DFT results

awaruite (Ni₃Fe) | BLYP | bulk modulus K: 169 GPa
RbScSe₂O₆ (P6₃mc) | rVV10 | average volume per atom: 16.6 Å^3/atom [observed: volume = 16.57 Å³/atom (298 K, diffraction)]
half-Heusler NiTiSb | r2SCAN | atomization energy per atom: 4.50 eV atom⁻¹
CdCs₂Ge₃Se₈ (P2₁2₁2₁) | HSEsol | average volume per atom: 31.7 Å^3/atom [observed: volume = 31.10 Å³/atom (293 K, diffraction)]
In₂La₂BaS₇ (Pbam), geometry: r2SCAN | G₀W₀@HSE06 | calculated energy gap: 2.61 eV
cubic perovskite IrBaO₃ | rev-vdW-DF2 | average volume per atom: 13.1 Å^3/atom [observed: volume = 13.79 Å³/atom (diffraction)]
wurtzite GaN (P63mc) | r2SCAN | unit-cell parameter a: 3.183 Å | c lattice constant: 5.183 Å [observed: a = 3.189, c = 5.186 Å (300 K)]
MgO | r2SCAN | ε_s: 9.5 [observed: static permittivity = 9.65 (298 K, dielectric measurement)]
SmK₃As₂S₈ (C2/c) | PBE | average volume per atom: 29.6 Å^3/atom [observed: volume = 27.49 Å³/atom (220 K, diffraction)]
layered CoLiO₂ | revPBE (remark: the highest of several in any direction) | Γ-point LO phonon wavenumber: 600 cm⁻¹
Ba2YCu3O7 (Pmmm) | r2SCAN0 | unit-cell parameter a: 3.831 Å | b lattice parameter: 3.835 Å | c lattice constant: 11.649 Å [observed: a = 3.82, b = 3.88, c = 11.662 Å (diffraction, on the paper's own axes)]
CuBiOSe (P4/nmm) | vdW-DF-cx | second-order elastic constant C33: 99.0 GPa | second-order elastic constant C44: 34.0 GPa | second-order elastic constant C66: 45.9 GPa
HfPbO₃ (Pbam) | HSEsol | calculated minimum direct band gap: 3.75 eV [observed: band gap = 3.4 eV (perovskite, optical measurement)]
PbF2 (Fm-3m) | optB86b-vdW | effective isotropic shear modulus μ: 22.7 GPa | Young's modulus (isotropic average): 61.7 GPa | Poisson's ratio (polycrystalline average): 0.359 | second-order elastic constant C11: 107 GPa | second-order elastic constant C12: 55.8 GPa | second-order elastic constant C13: 55.8 GPa [observed: shear modulus = 22.43 GPa (fluorite, 298 K, Hill average of single-crystal elastic constants, resonance), Young's modulus = 60.6 GPa (β), Poisson's ratio = 0.334 (fluorite, single crystal, 298 K, Hill average of single-crystal constants, resonance), C11 = 93.4 GPa (CaF2 type, single crystal, 298 K), C12 = 47.2 GPa (fluorite, single crystal)]
wurtz-kesterite SnZnLi₂Se₄ | r2SCAN0 | calculated minimum direct band gap: 3.60 eV [observed: band gap = 2.0 eV (monoclinic)]
tetragonal TbPO₄ | PBE0 | average volume per atom: 12.1 Å^3/atom [observed: volume = 12.13 Å³/atom (diffraction)]